Q: What does r2SCAN, of the electrons alone, at long wavelengths give for KTbCr2O8 (space group P212121)?
A: The refractive index is 1.861 and the birefringence is 0.062.

Task: estimate the PBEsol result for La₆RuPt (space group P2₁/m).
Answer: net moment 0.0 μB/atom

Q: What does HSE06 give for Ba₃Sc₂WO₉ (space group P3̄m1)?
A: The volume is 14 Å³/atom.

Q: What does r2SCAN give for Pt₅TlSb (space group P4/mmm)?
A: The volume is 18 Å³/atom.

Q: What does r2SCAN give for AcTaO4 (space group C2/c)?
A: The volume is 15 Å³/atom.

Task: estimate the r2SCAN result for RbZn(CO₃)F (space group P6̄).
Answer: energy of formation -2.0 eV/atom

Task: estimate the HSE06 result for BaHgPF (space group P4/nmm).
Answer: calculated band gap 0.3 eV

Task: estimate the r2SCAN result for Ba₂PdH₆ (space group Fmmm).
Answer: volume 15 Å³/atom

Q: What does r2SCAN+U give for Li2MnFeO4 (space group I-4m2)?
A: The energy of formation is -2.0 eV/atom.

Q: What does HSE06 give for LiUSiO₅ (space group Cc)?
A: The volume is 14 Å³/atom.

Task: estimate the r2SCAN with independent particles and HSE06's gap, at 589 nm result for rutile SnO2 (space group P42/mnm).
Answer: birefringence at 589 nm, if that lies below the direct gap 0.074 and refractive index at 589 nm, if that lies below the direct gap 1.98

Experiment gives GaP (F-43m) a volume of 20.24 Å³/atom (diffraction).
Task: estimate the r2SCAN result for zinc-blende gallium monophosphide (space group F4̄3m).
Answer: volume 20 Å³/atom

Q: What does r2SCAN give for SrPbS2 (space group I41/amd)?
A: The hole mass in the heaviest direction is 4.27 mₑ, the holes' distance to the next band at their edge is 0.13 eV, the electrons' least distance to the next band, among the states near their edge is 0.00 eV, the holes' least distance to the next band, among the states near their edge is 0.00 eV, the distance from the electrons' edge to the other spin's is 0.00 eV and the distance from the holes' edge to the other spin's is 0.00 eV.

Q: What does r2SCAN give for V5Pt (space group C2/m)?
A: The energy of formation is -0.3 eV/atom.

Task: estimate the LDA result for Zr₄TiTe₄ (space group I4/m).
Answer: energy of formation -0.9 eV/atom

Task: estimate the a learned potential, at 300 K with vibrations, on a structure that the potential relaxed and DFT didn't result for MgTcP (space group P4/nmm).
Answer: volume at 300 K with vibrations by a learned potential 16.17 Å³ per atom

Q: What does HSE06 give for Hf₂O₂(CO₃)F₂ (space group Amm2)?
A: The static permittivity is 7.

Q: What does r2SCAN give for BiAsO4 (space group P4/nbm)?
A: The density-of-states mass of the electrons is 0.44 mₑ, the electron mass in the lightest direction is 0.38 mₑ, the electron mass in the heaviest direction is 0.63 mₑ, the electrons' distance to the next band at their edge is 2.67 eV, the density-of-states mass of the holes is 0.63 mₑ and the hole mass in the lightest direction is 0.58 mₑ.

Q: What does r2SCAN+U give for Zn₂Fe(PO₄)₂ (space group P3̄)?
A: The density is 3.97 g/cm³ and the energy above competing phases is 5 meV/atom.

Task: estimate the r2SCAN+rVV10 result for RuOsGe₃ (space group P4̄c2).
Answer: net moment 0.0 μB/atom

Q: What does r2SCAN give for Li₂CuSi (space group F4̄3m)?
A: The volume is 12 Å³/atom.

Task: estimate the r2SCAN+rVV10 result for PdCl3 (space group Immm).
Answer: net moment 0.0 μB/atom

Task: estimate the PBEsol result for Li₂Zn₃SiSb₄ (space group I4̄2m).
Answer: energy of formation -0.2 eV/atom

Q: What does r2SCAN give for SnMoO₄ (space group I4₁/a)?
A: The volume is 14 Å³/atom.

Q: What does r2SCAN give for Ra₂SnO₄ (space group I4/mmm)?
A: The volume is 17 Å³/atom.

Q: What does PBE give for Li₂Ba₃CuAs₃ (space group P6̄m2)?
A: The mean electron mass is 0.13 m_e.

Q: What does r2SCAN give for Sr₂Mn₂CuAs₃ (space group P6₃/mmc)?
A: The volume is 23 Å³/atom.

Task: estimate the r2SCAN result for YAlGe (space group P6̄m2).
Answer: density 5.04 g/cm³, energy above competing phases 45 meV/atom, cohesive energy 4.54 eV/atom and states at Fermi level 0.16 per eV per atom

Q: What does r2SCAN+rVV10 give for K₂P₃ (space group Fmmm)?
A: The density is 2.03 g/cm³, the energy above competing phases is -34 meV/atom and the cohesive energy is 3.06 eV/atom.

Task: estimate the DD-r2SCANH with spin-orbit coupling result for NaSnCl3 (space group Pnma).
Answer: calculated band gap 5.3 eV

Task: estimate the r2SCAN result for Nb₃P₂Se₅ (space group I4mm).
Answer: density 6.61 g/cm³, energy above competing phases 78 meV/atom and cohesive energy 4.66 eV/atom

Q: What does PBEsol give for NaYPd2Sb2 (space group P63/mmc)?
A: The volume is 21 Å³/atom.